Calculated properties

* B2 TiNi in Pm-3m: MACE-MPA-0 (machine-learned potential) arithmetic mean of the Voigt and Reuss shear moduli 21.32 GPa, VRH Young's modulus 60.85 GPa, C11 146.6 GPa, C12 134.7 GPa, C44 46.24 GPa, ν$_{VRH}$ 0.427; vs experimental value: Young's modulus = 83 GPa (austenite, approximate), C11 = 180 GPa (B2), C12 = 150 GPa (B2), C44 = 40 GPa (B2), Poisson's ratio = 0.33 (austenite, typical value for wire); TiNi (phase not stated): shear modulus = 27 GPa (parent (austenite) phase)
* WMoS$_{4}$ in P$\bar{6}$m2, -1.5% biaxial strain parallel to (0001): PBE0@PBE theoretical direct band gap 3.011 eV; vs experimental value: unstrained WMoS4 (alloy, P63/mmc): smallest direct gap = 1.85 eV (photoluminescence)
* 8H-silicon carbide in P6$_{3}$mc, uniaxially strained by -1.5% along [11$\bar{2}$0]: HSE06 theoretical direct band gap 3.786 eV; vs experimental value: unstrained SiC (cubic, F-43m): smallest direct gap = 6.0 eV (300 K)
* SnGeSi$_{2}$O$_{8}$ in Pm: TPSS conduction-band effective mass 0.33 m_e
* rock-salt yttrium antimonide in Fm$\bar{3}$m, at a pressure of 1.5 GPa: PBE DOS within ~0.2 eV of E$_{F}$ 0.144 states/eV per atom
* HfCl4 in C2/c: RPBE (remark: doubtful: it includes the strain energy of another functional's geometry) ΔE$_{f}$ -1.78 eV/atom; vs experimental value: HfCl4 (P2/c): formation enthalpy = -991.6 kJ/mol
* HfZrBr8 in P2: GLLB-SC theoretical E$_{g}$ 4.73 eV
* TiW$_{2}$NbSi$_{4}$ in Pmm2: PET-MAD-S 1.6 (machine-learned potential) (remark: doubtful: it relaxed to a cell whose proportions differ from the given one's by over 8%) bulk modulus B 163 GPa
* Mg$_{4}$Zn$_{3}$O$_{7}$ in Cm, uniaxially strained by -3% along [001]: LDA theoretical E$_{g}$ 2.71 eV
* AuInTe2 in P3m1: PBE (remark: doubtful) mean Fermi speed 3.412 10⁵ m/s
* Pb$_{4}$GeSeTe$_{4}$ in R3m, +1.6% biaxial strain parallel to (0001): PBEsol hole effective mass (harmonic mean over directions) 0.105 m_e, E$_{strained}$ − E$_{unstrained}$ 3.111 meV atom⁻¹, mean in-plane stress σ$_{∥}$ (positive = tensile) 1.031 GPa
* GeSb$_{2}$S$_{2}$Te$_{2}$ in R3m: rVV10 (remark: without LO-TO splitting) highest-frequency Γ mode without LO–TO splitting 224 cm-1
* Ga$_{6}$P$_{4}$SbAs in Cm: PBE (remark: doubtful: it includes the strain energy of another functional's geometry) ΔE$_{f}$ -0.33 eV/atom
* Fe$_{2}$PdNi in P3m1, at a pressure of 15 GPa: PBEsol cell volume per atom 10.7 Å³/atom
* PbAl$_{2}$SnO$_{6}$ in P4/mmm, using the PbTi$_{2}$SnO$_{6}$ cell parameters: LDA average nearest-neighbor distance ⟨d$_{NN}$⟩ 2.070 angstrom, average distance from the Al site to its 6 nearest neighbors 1.944 angstrom
* SbB$_{2}$N$_{3}$ in Cmcm: rev-vdW-DF2 cell volume per atom 11.2 Å³/atom
* AgInW2O8 in P2/c: PBEsol cell volume per atom 12.4 Å³/atom; vs experimental value: volume = 12.95 Å³/atom (diffraction)
* tetragonal Bi₂O₆RuSc in P4/mmm, at 8 GPa: HSEsol magnetization M 0.12 μ_B/atom
* AuCu$_{3}$Sn$_{4}$ in C2/m, -0.75% biaxial strain parallel to (001): PBEsol maximum distance from Sn to its first-shell neighbors 2.799 angstrom
* YTaO4 in P4/nbm: SevenNet-l3i5 (machine-learned potential) lowest zone-center optical phonon frequency (negative if imaginary) 37.72 cm-1
* Ta$_{5}$Ge$_{3}$ in I4/mcm, +1% biaxial strain parallel to (001): PBE DOS within ~0.4 eV of E$_{F}$ 0.394 states/eV per atom, E$_{strained}$ − E$_{unstrained}$ 3.689 meV atom⁻¹, mean in-plane stress σ$_{∥}$ (positive = tensile) 3.484 GPa
* KYAg8 in C2/m: PET-OMAD-S (machine-learned potential) arithmetic mean of the Voigt and Reuss shear moduli 17.13 GPa, VRH Young's modulus 46.77 GPa
* Ba$_{2}$Si$_{3}$Ge in Imm2, uniaxially strained by +1.5% along [010]: PBEsol maximum distance from Si to its first-shell neighbors 2.543 angstrom, average strain perpendicular to the loading direction -0.431 %
* Ni$_{3}$Cu$_{3}$In$_{2}$ in Pmm2: r2SCAN cell volume per atom 13.2 Å³/atom
* rhombohedral lanthanum aluminate: LDA a-axis length 5.309 angstrom, cell parameter along the c axis 12.95 angstrom, density 6.741 g cm⁻³, average nearest-neighbor distance ⟨d$_{NN}$⟩ 2.002 angstrom, smallest first-neighbour distance of oxygen 1.882 angstrom, maximum distance from O to its first-shell neighbors 1.882 angstrom; vs experimental value: a = 5.36, c = 13.086 Å (diffraction), density = 6.51 g/cm³ (rhombohedral perovskite)
* Pb$_{3}$ZnS$_{4}$ in R$\bar{3}$m, at a pressure of 0.5 GPa: PBE+D3 cell volume per atom 23.5 Å³/atom
* In2TeSe in R3m: PBE+D3(BJ) (remark: without LO-TO splitting) highest-frequency Γ mode without LO–TO splitting 206 cm-1
* Ta2Hf2CN3 in P-6m2: PBEsol DOS within ~0.2 eV of E$_{F}$ 0.329 states/eV per atom
* In$_{3}$GaP$_{4}$ in P$\bar{4}$3m, uniaxially strained by -3% along [111]: PBEsol E$_{strained}$ − E$_{unstrained}$ 8.010 meV atom⁻¹, axial stress under uniaxial loading (tensile positive) -3.499 GPa
* FeAl$_{2}$B$_{6}$ in C2/m: PBE DOS within ~0.2 eV of E$_{F}$ 0.233 states/eV per atom, spin polarisation in the vicinity of the Fermi level -10.25 %, largest atomic spin magnetic moment 1.937 μB
* Fe$_{6}$Co$_{5}$Ni in Cmmm: PBEsol magnetization M 2.14 μ_B/atom
* TiNbN$_{2}$ in Imma: MACE-MPA-0 (machine-learned potential) arithmetic mean of the Voigt and Reuss shear moduli 120.4 GPa, VRH Young's modulus 316.4 GPa, frequency of the highest optical mode at Γ in the computed cell 575.3 cm-1, E − E(P4/mmm ordering) -17.93 meV atom⁻¹, ν$_{VRH}$ 0.314, longitudinal wave speed c$_{L}$ in a polycrystal 8.051 km/s